## ZnY2O4 (Fd-3m)
rSCAN results
calculated band gap: 3.2 eV

## ordered GaAs0.5Sb0.5 (Cm), +3% uniaxial strain along [100]
mBEEF results
remark: doubtful: the gap is so narrow that the bands may be crossed or inverted
calculated band gap: 0.0 eV
lab value: unstrained GaAs0.5Sb0.5 (alloy, F-43m): band gap 0.81 eV

## SrScF5 (P-1), on the lattice of SrAuF5
GW (G0W0@HSE06) results
calculated band gap: 8.8 eV

## Hf4AlSiC2 (P-6m2), on the lattice of Ti4AlSiC2
DFT-PBEsol results
calculated band gap: 0.0 eV

## FeCoNi2 (P4/mmm), -1% biaxial strain in the (001) plane
DFT-HSE06 results
calculated band gap: 0.0 eV

## GaAl3N4 (Cm)
optB86b-vdW results
calculated band gap: 3.6 eV
lab value: Al0.75Ga0.25N (alloy, wurtzite, P63mc): band gap 5.25 eV (film, 300 K, deep-UV photoluminescence)

## ordered Mg0.5Zn0.5O (Pmmn), +3% biaxial strain in the (100) plane, other dimensions held
LAK results
calculated band gap: 3.0 eV
lab value: Mg0.5Zn0.5O (alloy): band gap 4.5 eV (film, metastable solid solution)

## YInSb2S8 (C2/m)
HSE06+D3(BJ) results
calculated band gap: 1.1 eV